Calculated properties

According to GAM, cubic perovskite barium zirconium oxide has a computed max. energy gap near E_F of 3.177 eV and a computed energy of the lowest unoccupied state relative to the highest occupied state of 3.177 eV. Experiment gives it a band gap of 4.97 eV (powder, 295 K, diffuse reflectance).

According to HSE, a (110)-oriented TiPdZn2 surface (#216) (10.8 Å thick layer) has a work function of 4.31 eV.

At the r²SCAN level, a neutral palladium monovacancy in WPdNi6 (#123) (supercell size: 32 atoms) shows an average DOS within approximately ±0.4 eV of the Fermi level of 0.967 states/eV per atom, a spin polarization near the Fermi level of -25.19 %, a total spin moment per cell of 3.444 μ_B and a largest local magnetic moment (spin contribution) of 0.577 μ_B.

According to BEEF-vdW, Pb3Sn2HgTe6 (#2) has an average DOS within approximately ±0.4 eV of the Fermi level of 0.289 states/eV per atom.

At the r²SCAN level, a neutral nitrogen monovacancy (site 2 of 3) in Ca2LaTaN4 (#31) (supercell size: 32 atoms) shows a total spin moment per cell of 1 μ_B and a largest local magnetic moment (spin contribution) of 0.093 μ_B.

According to rMS-RPBEl, a neutral Sr vacancy in Sr2MgIr3Sb4 (P-4m2) (30-atom cell, from the pure elements) (remark: doubtful: it includes the strain energy of another functional's geometry) has an E_f of 3.57 eV.

According to GGA-PBEsol, TaVWSi6 (#42) has an average DOS within approximately ±0.2 eV of the Fermi level of 0.304 states/eV per atom.

According to r²SCAN+SOC, a (110)-oriented SrRh2SiGe surface (#129) (8.5 Å thick layer) has an average DOS within approximately ±0.2 eV of the Fermi level of 0.466 states/eV per atom.